Computed values

| formula | symmetry | system | method | V/N [Å^3/atom] | observed |
|---|---|---|---|---|---|
| WPt3 | I4/mmm | - | RPBE | 15.7 | - |
| LiVF4 | I41/a | spins ferromagnetic | DFT-PBEsol | 9.5 | - |
| rutile SnO2 | - | - | DFT-r2SCAN | 12.1 | volume = 11.92 Å³/atom (diffraction) |
| ferroelectric orthorhombic ZrO2 | - | (001) biaxial strain, ε = +1% | rigid-ion Morse (force field) | 11.6 | unstrained ZrO2 (Pca21): volume = 11.28 Å³/atom (diffraction) |